How well do first-principles methods describe C6H11O5N (P1)?

Volume
- lab: 8.15 Å³/atom (150 K, diffraction)
- calculated, LDA: 7.465 Å³/atom
- calculated, r2SCAN+rVV10: 7.84 Å³/atom
- calculated, PET-OMat-S+D3(BJ) (machine-learned potential): 8.079 Å³/atom
- calculated, rVV10: 8.073 Å³/atom
- calculated, vdW-DF3-opt1: 7.8 Å³/atom
- calculated, HSE06+D3: 7.938 Å³/atom
- calculated, SevenNet-l3i5+D3(BJ) (machine-learned potential): 8.027 Å³/atom
- calculated, r2SCAN+D3(BJ): 7.917 Å³/atom
- calculated, PET-OMAD-S+D3(BJ) (machine-learned potential): 7.798 Å³/atom